Calculated properties

formula & space group & system & measured & method & result \\
\hline
Ti2CSn MAX phase & P6_3/mmc & - & - & LDA & volume 14.3 Å³ per atom \\
MgCu2 & P6/mmm & - & MgCu2 (Fd-3m): bulk modulus 88.8 GPa (single crystal, 200 K, adiabatic, from single-crystal elastic constants) & PBEsol & bulk modulus 94 GPa \\
wurtzite AlN & P6_3mc & +0.5% (10-10) biaxial strain & unstrained AlN (P63mc): volume 10.43 Å³/atom (diffraction) & PBE+D3(BJ) & volume 10.5 Å³ per atom \\
InAl2P2As & P3m1 & - & - & GFN1-xTB (tight binding) & volume 23.1 Å³ per atom \\
GaB2N2P & I-4m2 & - & - & r2SCAN & lowest optical phonon at the zone centre (negative if imaginary) 193.8 cm⁻¹ \\
rock-salt TiC & Fm-3m & -0.8% biaxial strain in the (001) plane & unstrained TiC (Fm-3m): volume 10.13 Å³/atom (diffraction) & PBEsol & volume 9.8 Å³ per atom \\
ordered In0.5Al0.5N & P3m1 & - & In0.5Al0.5N (alloy, wurtzite, P63mc): optical gap 2.56 eV (film, sputtered on sapphire, degenerate n-type 10^20-10^21 cm-3, Burstein-Moss shifted) & GW (G0W0 from PBE) & calculated band gap 1.90 eV \\
HfNbC2 & P-6m2 & - & - & PET-OMAD-S (machine-learned potential) & elastic constant C44 14.58 GPa; Poisson's ratio (Hill average) 0.367 \\